formula	symmetry	system	theory	remark	mean electron mass [electron masses]	experimental value
trigonal lithium niobate	-	-	PBEsol	doubtful	1.46	-
hexagonal zinc sulfide	-	-3% biaxial strain in the (11-20) plane, other dimensions held	PBEsol	-	0.19	unstrained ZnS (P63mc): electron mass 0.28 m_e (experimental value quoted from Madelung's 1992 compilation)
alpha-boron	R-3m	-2.4% biaxial strain in the (10-10) plane	r2SCAN	doubtful	0.69	unstrained B (β-rhombohedral, R-3m): electron mass 4.5 m_e
rock-salt magnesium sulfide	-	+1% biaxial strain in the (001) plane	PBE	-	0.35	-
antifluorite lithium selenide	Fm-3m	-	AM05	-	0.38	-
cristobalite-type boron phosphate	I-4	-	LDA	-	0.66	-
GeSiC₂	P-6m2	-3% uniaxial strain along [1-100], other dimensions held	PBE+D3	-	0.53	-
c-boron arsenide	-	-	PBEsol	-	0.29	-